Relaxed structures from a DFT study of Ag on Si's site in SiO2 (P3221)

They can include metastable forms and reference structures, such as a clean host or a free molecule. Learned potentials proposed many of the starting structures, and made any amorphous part.

A periodic cell (1 Ag, 48 O and 23 Si atoms, charge +1, net moment 2 μB), relaxed in HSE06:
72
Lattice="-4.9196 -8.521 0 -9.8392 0 0 0 0 -10.8317" pbc="T T T"
O -11.95 -6.078 -10.261
O -9.541 -1.858 -10.156
O -4.709 -1.747 -10.183
O -7.038 -5.974 -10.099
O -2.215 -2.532 -9.79
O -9.478 -6.822 -9.73
O -7.118 -2.666 -9.724
O -4.557 -6.635 -9.591
Si -10.942 -6.602 -9.135
Si -8.589 -2.593 -9.083
Si -3.616 -2.193 -9.091
Si -6.007 -6.371 -8.937
O -11.569 -8.096 -8.683
O -9.194 -4.022 -8.616
O -4.068 -3.519 -8.297
O -6.402 -7.758 -8.22
O -3.459 -0.987 -8.039
O -10.922 -5.715 -7.799
O -5.948 -5.231 -7.787
O -8.614 -1.821 -7.665
Ag -13.378 -8.496 -7.255
Si -10 -4.477 -7.283
Si -5.08 -4.025 -7.164
Si -2.5 -0.001 -7.226
O -13.332 -6.63 -6.753
O -6.023 -2.815 -6.651
O -10.929 -3.332 -6.632
O -8.374 -7.502 -6.448
O -1.543 -0.784 -6.198
O -8.999 -4.983 -6.136
O -4.278 -4.477 -5.818
O -6.665 -0.417 -5.765
Si -10.96 -2.173 -5.504
Si -8.539 -6.32 -5.372
Si -3.644 -5.854 -5.292
Si -6.049 -1.915 -5.323
O -9.522 -1.899 -4.832
O -7.139 -5.987 -4.665
O -12.021 -5.821 -4.666
O -4.588 -1.705 -4.717
O -9.623 -6.796 -4.281
O -4.638 -6.669 -4.34
O -2.153 -2.572 -4.337
O -7.06 -2.437 -4.203
Si -11.031 -6.511 -3.568
Si -6.063 -6.494 -3.586
Si -8.559 -2.292 -3.607
Si -3.55 -2.263 -3.609
O -11.642 -7.88 -2.978
O -6.48 -7.92 -2.986
O -9.005 -3.7 -2.978
O -4.084 -3.641 -2.967
O -8.566 -1.139 -2.478
O -10.865 -5.468 -2.361
O -5.943 -5.405 -2.413
O -3.416 -1.154 -2.45
Si -9.925 -4.296 -1.794
Si -5.028 -4.233 -1.802
Si -7.636 -0.007 -1.804
Si -2.488 -0.005 -1.814
O -8.31 -7.359 -1.172
O -10.871 -3.142 -1.204
O -5.988 -3.086 -1.223
O -13.475 -7.379 -1.139
O -1.559 -0.618 -0.653
O -8.969 -4.88 -0.636
O -4.1 -4.831 -0.623
O -6.727 -0.654 -0.632
Si -8.44 -6.259 -0.004
Si -3.617 -6.231 -0.006
Si -10.971 -2.038 -0.04
Si -6.143 -2.03 -0.016

A periodic cell (1 Ag, 48 O and 23 Si atoms, net moment 3 μB), relaxed in HSE06:
72
Lattice="-4.9196 -8.521 0 -9.8392 0 0 0 0 -10.8317" pbc="T T T"
Si -8.449 -6.256 -10.824
Si -3.614 -6.223 -10.824
Si -6.146 -2.032 -10.829
O -11.961 -6.066 -10.224
O -7.055 -5.953 -10.088
O -9.537 -1.837 -10.106
O -4.716 -1.756 -10.147
O -2.216 -2.518 -9.788
O -9.501 -6.823 -9.74
O -7.141 -2.67 -9.739
O -4.596 -6.625 -9.621
Si -10.953 -6.61 -9.102
Si -3.611 -2.201 -9.066
Si -8.587 -2.586 -9.018
Si -6.016 -6.338 -8.919
O -9.206 -4.053 -8.661
O -11.535 -8.105 -8.63
O -4.032 -3.536 -8.276
O -6.44 -7.725 -8.225
O -3.453 -0.993 -8.017
O -10.898 -5.722 -7.774
O -5.988 -5.162 -7.813
O -8.588 -1.893 -7.602
Si -9.973 -4.474 -7.297
Ag -13.396 -8.517 -7.219
Si -7.414 -8.514 -7.217
Si -5.051 -4.036 -7.136
O -13.519 -6.62 -6.83
O -5.974 -2.787 -6.658
O -10.906 -3.344 -6.622
O -8.37 -7.514 -6.414
O -8.954 -4.972 -6.156
O -1.519 -0.781 -6.211
O -4.283 -4.457 -5.773
O -6.615 -0.397 -5.794
Si -10.934 -2.168 -5.516
Si -8.528 -6.305 -5.366
Si -3.666 -5.925 -5.416
Si -6.029 -1.896 -5.333
O -9.514 -1.88 -4.814
O -12.055 -5.845 -4.703
O -4.578 -1.684 -4.694
O -7.131 -5.985 -4.648
O -9.629 -6.749 -4.281
O -4.612 -6.667 -4.32
O -2.133 -2.553 -4.346
O -7.041 -2.433 -4.212
Si -11.062 -6.473 -3.606
Si -6.026 -6.478 -3.59
Si -8.532 -2.277 -3.608
Si -3.526 -2.251 -3.61
O -11.609 -7.857 -2.966
O -6.452 -7.892 -2.957
O -8.993 -3.676 -2.972
O -4.048 -3.613 -2.939
O -8.525 -1.126 -2.476
O -3.381 -1.138 -2.452
O -10.89 -5.42 -2.397
O -5.93 -5.374 -2.419
Si -12.521 -8.51 -1.8
Si -7.381 -8.512 -1.801
Si -9.927 -4.284 -1.803
Si -5.008 -4.217 -1.8
O -8.303 -7.368 -1.151
O -10.848 -3.125 -1.182
O -5.968 -3.074 -1.213
O -13.445 -7.371 -1.128
O -8.973 -4.894 -0.664
O -4.08 -4.823 -0.626
O -6.698 -0.645 -0.626
O -1.532 -0.61 -0.643
Si -10.947 -2.024 -0.01

A periodic cell (1 Ag, 48 O and 23 Si atoms, net moment 1 μB), relaxed in HSE06 with forces of up to 0.14 eV/Å left:
72
Lattice="-4.9196 -8.521 0 -9.8392 0 0 0 0 -10.8317" pbc="T T T"
Si -8.528 -6.297 -10.788
Si -10.942 -1.998 -10.818
O -11.981 -5.974 -10.2
O -4.67 -1.766 -10.181
O -7.124 -5.993 -10.068
O -9.523 -1.79 -10.08
O -7.101 -2.666 -9.759
O -9.583 -6.874 -9.709
O -4.62 -6.617 -9.66
O -2.182 -2.507 -9.741
Si -11.044 -6.636 -9.061
Si -3.603 -2.208 -9.059
Si -8.531 -2.543 -9.041
Si -6.039 -6.373 -8.946
O -11.648 -8.116 -8.672
O -9.173 -3.958 -8.588
O -4.065 -3.546 -8.301
O -6.441 -7.765 -8.249
O -3.457 -1.019 -7.987
O -10.919 -5.662 -7.786
O -5.98 -5.219 -7.817
O -8.414 -1.815 -7.607
Si -9.993 -4.447 -7.276
Ag -13.02 -8.514 -7.218
Si -7.422 -8.513 -7.217
Si -5.072 -4.06 -7.157
O -13.345 -6.694 -6.832
O -10.898 -3.284 -6.619
O -5.995 -2.845 -6.642
O -8.377 -7.486 -6.446
O -1.521 -0.74 -6.184
O -8.986 -4.96 -6.131
O -4.252 -4.553 -5.845
O -6.724 -0.392 -5.761
Si -10.956 -2.131 -5.488
Si -8.521 -6.298 -5.374
Si -3.611 -5.969 -5.396
Si -6.119 -1.871 -5.368
O -9.535 -1.89 -4.776
O -7.098 -5.998 -4.694
O -12.017 -5.848 -4.685
O -4.659 -1.628 -4.718
O -4.601 -6.717 -4.351
O -2.201 -2.512 -4.365
O -9.586 -6.739 -4.249
O -7.057 -2.529 -4.23
Si -11.023 -6.474 -3.579
Si -6.021 -6.505 -3.615
Si -8.519 -2.299 -3.596
Si -3.603 -2.208 -3.642
O -6.487 -7.901 -2.965
O -4.106 -3.597 -3.005
O -11.568 -7.852 -2.949
O -8.986 -3.682 -2.921
O -8.494 -1.127 -2.481
O -3.427 -1.131 -2.454
O -10.9 -5.401 -2.384
O -5.918 -5.407 -2.445
Si -12.492 -8.511 -1.801
Si -7.42 -8.512 -1.799
Si -9.939 -4.276 -1.765
Si -5.017 -4.226 -1.839
O -10.838 -3.093 -1.159
O -5.975 -3.095 -1.226
O -13.412 -7.372 -1.123
O -8.352 -7.376 -1.144
O -4.071 -4.819 -0.677
O -9.035 -4.911 -0.597
O -6.654 -0.651 -0.649
O -1.568 -0.6 -0.632
Si -3.602 -6.203 -0.005
Si -6.105 -2.03 -0.025

A periodic cell (1 Ag, 48 O and 23 Si atoms, charge -1), relaxed in HSE06 with forces of up to 0.24 eV/Å left:
72
Lattice="-4.9196 -8.521 0 -9.8392 0 0 0 0 -10.8317" pbc="T T T"
Si -8.545 -6.323 -10.795
Si -10.937 -1.974 -10.774
O -11.973 -5.805 -10.311
O -4.716 -1.824 -10.198
O -7.175 -6.027 -10.016
O -9.543 -1.752 -10.011
O -7.15 -2.772 -9.877
O -9.658 -6.967 -9.833
O -2.211 -2.502 -9.74
O -4.637 -6.495 -9.644
Si -11.135 -6.664 -9.209
Si -3.633 -2.191 -9.067
O -11.99 -7.999 -9.004
Si -8.499 -2.53 -9.029
Si -6.047 -6.314 -8.907
O -9.183 -3.938 -8.599
O -6.427 -7.688 -8.167
O -4.067 -3.487 -8.231
O -3.472 -0.936 -8.074
O -10.867 -5.746 -7.896
O -6.016 -5.131 -7.803
O -8.192 -1.83 -7.643
Si -10.003 -4.518 -7.335
Ag -7.734 -0.014 -7.213
Si -2.49 -0.003 -7.214
Si -5.083 -4.014 -7.092
O -13.119 -6.711 -6.787
O -10.932 -3.393 -6.629
O -5.941 -2.785 -6.523
O -8.391 -7.592 -6.354
O -1.506 -0.838 -6.262
O -8.99 -5.043 -6.192
O -4.267 -4.602 -5.83
Si -10.967 -2.213 -5.524
Si -8.552 -6.339 -5.358
Si -3.581 -6.008 -5.4
O -7.073 -0.528 -5.418
Si -6.216 -1.862 -5.216
O -9.56 -2.034 -4.78
O -7.129 -6.028 -4.685
O -12.069 -5.767 -4.556
O -4.744 -1.559 -4.583
O -4.624 -6.784 -4.415
O -2.26 -2.502 -4.42
O -9.634 -6.708 -4.227
O -7.056 -2.722 -4.116
Si -6.017 -6.557 -3.651
Si -8.532 -2.357 -3.584
Si -3.625 -2.208 -3.631
Si -11.057 -6.452 -3.517
O -6.478 -7.959 -3
O -4.103 -3.629 -3.049
O -11.595 -7.829 -2.895
O -9.024 -3.717 -2.876
O -5.9 -5.467 -2.476
O -8.534 -1.131 -2.516
O -3.377 -1.193 -2.393
O -10.91 -5.421 -2.287
Si -5.031 -4.249 -1.896
Si -7.621 -0.004 -1.796
Si -2.472 -0.005 -1.796
Si -9.954 -4.28 -1.7
O -5.985 -3.104 -1.313
O -8.302 -7.342 -1.198
O -13.452 -7.395 -1.079
O -10.822 -3.062 -1.119
O -4.104 -4.811 -0.717
O -6.679 -0.702 -0.696
O -1.557 -0.57 -0.591
O -9.028 -4.905 -0.549
Si -6.138 -2.079 -0.079
Si -3.61 -6.17 -0.01

A periodic cell (1 Ag, 48 O and 23 Si atoms, charge -3), relaxed in HSE06 with forces of up to 0.12 eV/Å left:
72
Lattice="-4.9196 -8.521 0 -9.8392 0 0 0 0 -10.8317" pbc="T T T"
Si -8.427 -6.318 -10.815
Si -13.403 -6.216 -10.778
Si -10.933 -2.027 -10.821
Si -6.227 -1.946 -10.72
O -11.889 -6.044 -10.285
O -4.739 -1.67 -10.16
O -7.014 -5.957 -10.128
O -9.544 -1.826 -10.084
O -2.265 -2.369 -9.777
O -9.432 -6.846 -9.713
O -4.563 -6.547 -9.563
O -7.197 -2.636 -9.643
Si -10.976 -6.887 -9.176
O -11.457 -8.349 -9.031
Si -3.674 -2.101 -9.047
Si -6.002 -6.307 -8.888
Si -8.668 -2.581 -8.909
O -9.322 -4.103 -8.794
O -6.537 -7.688 -8.262
O -4.101 -3.451 -8.296
O -3.501 -0.923 -7.976
O -10.941 -5.893 -7.862
O -6.045 -5.072 -7.847
O -8.81 -2.023 -7.477
Si -10.023 -4.644 -7.432
Ag -7.903 -0.014 -7.25
Si -2.421 -0.039 -7.185
Si -5.107 -3.954 -7.119
O -4.299 -6.915 -6.635
O -10.951 -3.592 -6.611
O -5.992 -2.732 -6.587
O -8.894 -5.129 -6.37
O -1.481 -0.992 -6.323
O -8.142 -7.624 -6.176
O -4.233 -4.488 -5.87
Si -10.868 -2.343 -5.592
Si -3.811 -6.029 -5.466
O -6.431 -0.226 -5.487
Si -8.465 -6.294 -5.366
Si -6.013 -1.7 -5.299
O -12.103 -5.974 -4.909
O -9.475 -2.093 -4.851
O -4.477 -1.783 -4.736
O -7.136 -5.807 -4.591
O -2.068 -2.656 -4.362
O -9.595 -6.631 -4.281
O -6.94 -2.482 -4.158
O -4.588 -6.406 -4.066
Si -11.103 -6.426 -3.746
Si -3.473 -2.329 -3.648
Si -8.437 -2.244 -3.648
Si -6.065 -6.327 -3.501
O -6.51 -7.792 -2.999
O -4.079 -3.605 -2.868
O -11.556 -7.664 -2.823
O -8.884 -3.54 -2.8
O -10.951 -5.194 -2.678
O -8.561 -0.94 -2.685
O -3.277 -1.19 -2.508
O -6.041 -5.305 -2.258
Si -12.564 -8.436 -1.842
Si -9.94 -4.278 -1.841
Si -2.413 -0.022 -1.843
Si -5.031 -4.176 -1.698
O -8.268 -7.491 -1.09
O -13.517 -7.374 -1.082
O -10.869 -3.211 -1.075
O -5.971 -3.073 -1.044
O -9.029 -5.068 -0.786
O -6.787 -0.719 -0.759
O -1.405 -0.65 -0.762
O -4.045 -4.818 -0.597

A periodic cell (48 O and 24 Si atoms), relaxed in HSE06 with forces of up to 0.15 eV/Å left:
72
Lattice="-4.9196 -8.521 0 -9.8392 0 0 0 0 -10.8317" pbc="T T T"
Si -13.443 -6.262 -10.826
O -11.986 -6.039 -10.186
O -7.085 -6.026 -10.203
O -4.63 -1.788 -10.197
O -9.54 -1.728 -10.164
O -9.531 -6.79 -9.681
O -4.622 -6.725 -9.666
O -7.093 -2.509 -9.672
O -2.16 -2.505 -9.697
Si -10.984 -6.546 -9.031
Si -6.08 -6.492 -9.03
Si -8.538 -2.254 -9.015
Si -3.609 -2.258 -9.04
O -11.503 -7.929 -8.396
O -6.583 -7.865 -8.361
O -9.081 -3.633 -8.383
O -4.104 -3.633 -8.367
O -10.903 -5.437 -7.864
O -6.026 -5.348 -7.895
O -3.534 -1.119 -7.901
O -8.449 -1.155 -7.84
Si -9.989 -4.28 -7.217
Si -5.069 -4.242 -7.226
Si -7.515 -0.001 -7.222
Si -2.599 0.001 -7.222
O -13.371 -7.369 -6.606
O -10.945 -3.169 -6.553
O -5.981 -3.083 -6.58
O -8.455 -7.399 -6.545
O -9.029 -4.888 -6.072
O -4.166 -4.891 -6.058
O -1.667 -0.655 -6.08
O -6.586 -0.594 -6.045
Si -8.53 -6.264 -5.403
Si -3.622 -6.269 -5.431
Si -11 -2.029 -5.414
Si -6.064 -1.977 -5.412
O -12.014 -6.018 -4.774
O -9.541 -1.797 -4.777
O -4.612 -1.732 -4.761
O -7.081 -6.018 -4.747
O -4.621 -6.796 -4.281
O -7.067 -2.486 -4.258
O -9.55 -6.735 -4.247
O -2.165 -2.498 -4.242
Si -11.007 -6.494 -3.608
Si -6.064 -6.547 -3.612
Si -8.524 -2.26 -3.617
Si -3.619 -2.255 -3.6
O -6.596 -7.931 -2.985
O -9.011 -3.645 -2.954
O -4.166 -3.634 -2.979
O -11.514 -7.869 -2.944
O -10.94 -5.351 -2.47
O -8.467 -1.126 -2.472
O -5.965 -5.453 -2.431
O -3.538 -1.159 -2.418
Si -5.059 -4.28 -1.803
Si -9.979 -4.241 -1.809
Si -7.531 0 -1.805
Si -2.605 -0.001 -1.805
O -8.46 -7.363 -1.193
O -10.885 -3.067 -1.182
O -13.387 -7.394 -1.142
O -6.019 -3.167 -1.146
O -4.093 -4.877 -0.655
O -6.598 -0.653 -0.664
O -9.09 -4.89 -0.632
O -1.677 -0.591 -0.625
Si -8.54 -6.268 -0.011
Si -6.087 -2.028 -0.004
Si -1.144 -1.975 0
